DFT results

Formula; Symmetry; System; Theory; Remark; Calculated energy gap [eV]; experimental value
orthorhombic silver sulfate; -; -; hybrid DFT (HSE06); -; 3.01; band gap 3.86 eV (orthorhombic, powder, 300 K, UV-vis-NIR diffuse reflectance)
Sc3ZnN; Pm-3m; -; hybrid DFT (HSE06); -; 0.00; -
AsTeS2; P1; -; DD-r2SCANH with spin-orbit coupling; -; 1.64; -
Li6Cu4Zn4BeSi5S20; I-4; -; hybrid DFT (HSE06); -; 3.60; -
Mg4W3TeO16; P2; -; hybrid DFT (HSE06); -; 4.61; -
Fe3Pd8; C2/m; -; DFT (r2SCAN); -; 0.00; -
Cs2SbOF5; Cm; -; hybrid DFT (HSE06); -; 5.06; -
Bi4TeSe4S; R-3m; -; HSE06 with spin-orbit coupling; -; 0.13; -
Hf2ON2; Ibca; -; hybrid DFT (HSE06); -; 3.12; -
HfTaO3N; P2_1; -; hybrid DFT (HSE06); -; 4.19; Ta0.5Hf0.5N0.5O1.5 (alloy, P21/c): band gap 2.27 eV (diffuse reflectance)
CuCdZnTe3; Cm; -; r2SCAN+rVV10; -; 0.00; -
YSiBO5; P2_1/c; -; hybrid DFT (HSE06); -; 7.22; -
InGaS2; Pmn2_1; -; DD-r2SCANH with spin-orbit coupling; -; 3.07; -
SrLaZnNbO6; P2_1; -; hybrid DFT (HSE06); -; 5.14; -
potassium peroxide (K2O2); Cmce; -; hybrid DFT (HSE06); -; 4.14; -
LiBTeO5; P-1; -; DD-RSH-CAM with spin-orbit coupling; -; 6.11; -
B-Ta2O5; C2/c; -; r2SCAN+rVV10; -; 3.70; Ta2O5 (phase not stated): band gap 3.85 eV (crystalline)
Pb3SnTe4; Pm-3m; -; hybrid DFT (HSE06); without spin-orbit coupling; 0.36; -
LaAlWO6; P-31c; -; hybrid DFT (HSE06); -; 4.65; -
Nb6AuBi; Cmcm; -; DFT (r2SCAN); -; 0.00; -
Li3CaLuSiN4; P2_1/m; -; hybrid DFT (HSE06); -; 3.27; -
LaOF; Pnma; -; hybrid DFT (HSE06); -; 6.10; -
Ca7Mn16BeAs16; Cm; -; hybrid DFT (HSE06); -; 0.55; -
Y2Te2S; R-3m; -; rev-vdW-DF2; -; 0.30; -
RbScHf2Te6; P-31m; -; r2SCAN+rVV10; -; 0.41; -
SrPrInS4; Pnma; -; hybrid DFT (HSE06); 4f levels left out; 2.66; -
LaSiO3; P2_1/c; non-spin-polarized; DFT (r2SCAN); -; 3.93; -
Lu2OF4; Pmc2_1; -; DFT (r2SCAN); -; 6.13; -
Li4MgCdAs2Te; P3m1; -; r2SCAN+rVV10; -; 1.46; -
Na5In2Ga3O10; I-4; -; r2SCAN+rVV10; -; 2.62; -
Ce2ZrO6; Ccce; -; hybrid DFT (HSE06); -; 3.65; -
TiSi2P4; R3m; -; DFT (r2SCAN); -; 0.37; -